r²SCAN predicts that Al3Mo2Cu (P4/mmm) (-1% biaxial strain in the (001) plane) has a density of states within about 0.2 eV of the Fermi level of 0.495 states/eV per atom, an energy relative to the unstrained cell of 2.197 meV/atom and a mean in-plane stress, positive in tension of -2.563 GPa. LDA predicts that V7Ge (I4/mmm) has a density of states within about 0.2 eV of the Fermi level of 1.396 states/eV per atom. GGA-PBEsol gives Ag2Cu3Ru4 (Imm2) (at 8 GPa) a density of states within about 0.2 eV of the Fermi level of 0.887 states/eV per atom. GGA-PBEsol gives Pd3GeSe5 (R3) a density of states within about 0.2 eV of the Fermi level of 0.368 states/eV per atom. vdW-DF2 gives Hg3AgNb6 (Amm2) a density of states within about 0.2 eV of the Fermi level of 0.614 states/eV per atom. optPBE-vdW predicts that MoCr4Al (F-43m) has a density of states within about 0.2 eV of the Fermi level of 0.647 states/eV per atom. GGA-PBEsol predicts that Fe3Ge (Pm-3m) has a density of states within about 0.2 eV of the Fermi level of 0.771 states/eV per atom, a mean Fermi velocity of 2.393 10⁵ m/s, a spin polarisation near the Fermi level of -65.52 % and a largest spin moment on one atom of 2.107 μB. In the lab, it shows an ordered moment of 2.2 μB (for Fe, by magnetisation measurements). r²SCAN+rVV10 gives Mo2ZrSe4Te2 (Cm) (+3% biaxial strain in the (010) plane) a density of states within about 0.2 eV of the Fermi level of 0.413 states/eV per atom, an energy relative to the unstrained cell of 9.484 meV/atom and a mean in-plane stress, positive in tension of 2.185 GPa. r²SCAN+D3(BJ) predicts that Sn2NbSSe5 (P3m1) (at 1.5 GPa) has a density of states within about 0.2 eV of the Fermi level of 0.262 states/eV per atom. MS-PBEl predicts that Sn2IrMg (Cmcm) (+1.5% uniaxial strain along [001]) has a density of states within about 0.2 eV of the Fermi level of 0.277 states/eV per atom. N12 predicts that AlRhSr2 (R3m) has a density of states within about 0.2 eV of the Fermi level of 0.711 states/eV per atom and a mean Fermi velocity of 3.931 10⁵ m/s. r²SCAN predicts that ε-InAu3 has a density of states within about 0.2 eV of the Fermi level of 0.292 states/eV per atom. HSE12 gives Cu2Nb (Fd-3m) a density of states within about 0.2 eV of the Fermi level of 0.464 states/eV per atom, a spin polarisation near the Fermi level of -46.89 %, a shear modulus (Hill average) of 50.14 GPa, a Young's modulus (Hill average) of 136.2 GPa, an elastic constant C11 of 263.8 GPa and an elastic constant C12 of 107.9 GPa. LDA predicts that TaIr5 (C2/m) has a density of states within about 0.2 eV of the Fermi level of 0.842 states/eV per atom. GGA-PBEsol gives WNbTi2C3 (Cm) (-1.2% biaxial strain in the (001) plane) (remark: doubtful: the average over energy may be far from the value at the Fermi level itself, and can even change the other way) a density of states within about 0.2 eV of the Fermi level of 0.365 states/eV per atom. MS-B86bl predicts that Ga2Cu2La (P4/nmm) has a density of states within about 0.2 eV of the Fermi level of 0.624 states/eV per atom.